Simulation summary

Crystal & Space group & System & experimental value & Functional & Result \\
\hline
orthorhombic LiTiCl3 & F222, orthorhombic & - & - & r2SCAN+U+rVV10 & formation energy -1.93 eV atom⁻¹ \\
orthorhombic CsLuInF7 & Amm2, orthorhombic & - & - & hybrid DFT (HSE06) & magnetization M 0.00 μB per atom \\
hexagonal EuCuSi & P63/mmc, hexagonal & - & - & DFT (r2SCAN) & mass density 6.47 g/cm3; ΔE vs. competing phases -14 meV per atom; E_coh 4.07 eV atom⁻¹; total density of states (TDOS) at EF 1.24 per eV per atom \\
Ag2CrF6 & P1 & - & - & r2SCAN+U & mean atomic volume 14.3 A^3/atom \\
KAgS & P-6m2 & - & - & HSEsol & formation energy -0.74 eV atom⁻¹ \\
tetragonal LuMnCoSi2 & I-4m2, tetragonal & - & - & DFT (r2SCAN) & magnetization M 0.70 μB per atom \\
orthorhombic Ba2B6O11 & Fdd2, orthorhombic & start: r²SCAN & - & GW (G0W0@r2SCAN) & computed band gap 8.67 eV \\
monoclinic CoMnO4 & C2/c, monoclinic & - & - & r2SCAN+U & mass density 4.66 g/cm3; ΔE vs. competing phases 152 meV per atom \\
YMn2AsF4 & Pmm2 & - & - & r2SCAN+U & mean atomic volume 18.0 A^3/atom \\
trigonal CaMn2As2 & P-3m1, trigonal & - & - & r2SCAN+rVV10 & formation energy -0.91 eV atom⁻¹ \\
orthorhombic Sr2Mn2SbAs3 & Imm2, orthorhombic & - & - & hybrid DFT (HSE06) & Eg (HSE06) 0.45 eV \\
triclinic HgPt2I6 & P1, triclinic & - & - & hybrid DFT (HSE06) & computed smallest direct band-gap energy Eg,dir 1.81 eV \\
VOF & Pnma & - & - & DFT (r2SCAN) & mean atomic volume 11.8 A^3/atom \\
tetragonal Rb2PtI4 & P4/mmm, tetragonal & - & - & hybrid DFT (HSE06) & computed band gap 2.47 eV \\
trigonal CuScP2Se6 & P-31c, trigonal & - & - & r2SCAN+rVV10 & formation energy -0.59 eV atom⁻¹ \\
orthorhombic Sr2BC2N2(CN) & Cmc21, orthorhombic & - & - & DFT (r2SCAN) & magnetization M 0.00 μB per atom \\
tetragonal SnReF8 & P4/mmm, tetragonal & - & - & hybrid DFT (HSE06) & maximum local magnetic moment 1.38 μ_B; Js 0.00 T; lowest energy among non-FM spin configurations, referenced to FM -106 meV per magnetic atom \\
hexagonal YPtPb & P-62m, hexagonal & - & - & DFT (PBE) & magnetization M 0.00 μB per atom \\
orthorhombic S2Br2 & Aea2, orthorhombic & - & - & hybrid DFT (HSE06) & computed smallest direct band-gap energy Eg,dir 3.14 eV \\
tetragonal Rb2NaLaSb2 & P-4m2, tetragonal & - & - & DFT (r2SCAN) & mean atomic volume 41.0 A^3/atom \\
tetragonal K4Au2O & I4/mmm, tetragonal & - & - & hybrid DFT (HSE06) & computed band gap 1.71 eV \\
monoclinic BaCoS2 & P21/m, monoclinic & - & BaCoS2 (Cmme): volume = 23.35 Å³/atom (diffraction) & r2SCAN+rVV10 & mean atomic volume 22.7 A^3/atom \\
orthorhombic Ca2ZnP2 & Cmc21, orthorhombic & - & - & hybrid DFT (HSE06) & computed band gap 1.71 eV \\
orthorhombic In5P3S3 & Pmm2, orthorhombic & - & - & r2SCAN+rVV10 & formation energy -0.50 eV atom⁻¹ \\